MgSr2I6 in C2/m, no. 12 by HSE06 (remark: doubtful: it includes the strain energy of another functional's geometry) -> ΔEf -1.72 eV atom⁻¹
PtAg in R-3m, on the lattice of PtPd by PBEsol -> lowest ω_opt(Γ) (< 0 if imaginary) 99.13 1/cm
Sn7C in Pm by SevenNet-l3i5 (machine-learned potential) -> volume 30.4 Å³/atom
Pb2SeTe in I-42d, no. 122 by HSE06 -> computed VBM–CBM gap 1.01 eV [expt.: PbSe0.5Te0.5 (alloy, Fm-3m): band gap = 0.3 eV (300 K, optical gap)]
Ga2CdNb in P4/mmm, no. 123, lattice fixed to that of HfCdGa2 by PBEsol -> lowest ω_opt(Γ) (< 0 if imaginary) 104.8 1/cm
ZnCuIrSr in R3m, no. 160, uniaxial [1-100] strain of -1.5% by HSE06 -> lowest ω_opt(Γ) (< 0 if imaginary) 65.85 1/cm
ZrYSb in P4/nmm, no. 129 by HSE06 -> computed VBM–CBM gap 0.00 eV
CuAuLa2 in Fm-3m, no. 225 by PBEsol (remark: without LO-TO splitting) -> highest phonon wavenumber at q = 0 (without LO–TO splitting) 99 1/cm
4H-SnS2 in P63mc, +4.5% biaxial strain in the (0001) plane by DD-RSH-CAM -> computed VBM–CBM gap 1.86 eV [expt.: unstrained SnS2 (4-layer polytype, P63mc): band gap = 2.22 eV (optical absorption)]
MoSnCu6Se4S4 in Imm2, no. 44 by PBEsol -> G_VRH 23.11 GPa, VRH Young's modulus 61.56 GPa, Poisson's ratio (Voigt–Reuss–Hill average) 0.332, polycrystalline P-wave velocity 4.172 km/s, aggregate shear-wave velocity VS 2.093 km/s
Pt6WTa in P-6m2, no. 187 by PBEsol -> ΔEf -0.49 eV atom⁻¹
ScAgSn in P63mc by WC -> near-Fermi-level density of states (DOS, window half-width ≈ 0.2 eV) 0.238 states/eV per atom
Sr3PbS4 in Pmmm, on the lattice of Sr3PbSe4 by GAM -> computed Eg (direct) 2.556 eV
Al3In3P2As4 in P3m1, no. 156 by MACE-MPA-0 (machine-learned potential) -> ΔEf -0.34 eV atom⁻¹
Zn3Mg3S2Te4 in P3m1, no. 156 by r2SCAN -> directionally averaged hole effective mass (harmonic mean) 0.365 m₀
Sc2CdSe4 in Fd-3m by r2SCAN -> ΔEf -1.64 eV atom⁻¹
chalcopyrite-type CuPN2, uniaxial [001] strain of -3.6% by r2SCAN -> lowest ω_opt(Γ) (< 0 if imaginary) 112.1 1/cm, mean clamped-ion dielectric constant 6.011, long-wavelength refractive index n∞ averaged over polarisation directions 2.452, ne − no -0.054
α-silver gallium oxide, uniaxial [1-100] strain of -1.5% by PBEsol -> elastic strain energy 1.967 meV per atom, tension-positive uniaxial stress -3.150 GPa
Bi2RbTlS4 in C2, no. 5, lattice fixed to that of CsRbBi2S4 by optB86b-vdW -> computed VBM–CBM gap 1.50 eV
SrO3 in Aea2, no. 41 by r2SCAN -> lowest ω_opt(Γ) (< 0 if imaginary) 63.11 1/cm, mean clamped-ion dielectric constant 2.857, long-wavelength refractive index n∞ averaged over polarisation directions 1.690
RbK2Ag3Sb2 in R-3m by PET-MAD-S 1.6 (machine-learned potential) -> volume 31.9 Å³/atom
epsilon-titanium monoxide, biaxial ε∥ = -2.4%, (10-10) plane by PBEsol (remark: without LO-TO splitting) -> highest phonon wavenumber at q = 0 (without LO–TO splitting) 612 1/cm
WAlYO6 in P312, no. 149 by LDA (remark: doubtful: it includes the strain energy of another functional's geometry) -> ΔEf -3.21 eV atom⁻¹
Al2PSb in R3m, no. 160 by PET-OMAD-S (machine-learned potential) -> volume 24.5 Å³/atom
LiB in P63/mmc by PBEsol -> volume 10.6 Å³/atom
Ga2Au2CaSr in P-3m1, no. 164 by SevenNet-0 (machine-learned potential) -> bulk modulus 47 GPa
Ga4SiGe3P4 in Cm, no. 8 by r2SCAN -> ΔEf -0.30 eV atom⁻¹
Mg4SeTe3 in P-4m2, no. 115 by PET-MAD-S 1.6 (machine-learned potential) -> average lattice thermal conductivity at 300 K 11.54 W/mK, κph(300 K) perpendicular to the c axis 12.21 W/mK, phonon thermal conductivity along the c-axis at 300 K 10.22 W/mK, directionally averaged lattice thermal conductivity at 300 K without isotope scattering 12.19 W/mK
half-Heusler titanium cobalt antimonide, uniaxial [110] strain of -3% by optB88-vdW -> computed VBM–CBM gap 0.88 eV
AuAgSrBaO4 in P-1, no. 2 by HSE06 -> volume 16.8 Å³/atom
AlGa2In2Sb5 in Imm2, no. 44 by HSE06 -> volume 31.3 Å³/atom
AuAgIr2Lu4C2 in I4/mmm, no. 139, applied [100]–[001] shear of +1.12% by PBEsol -> computed VBM–CBM gap 0.00 eV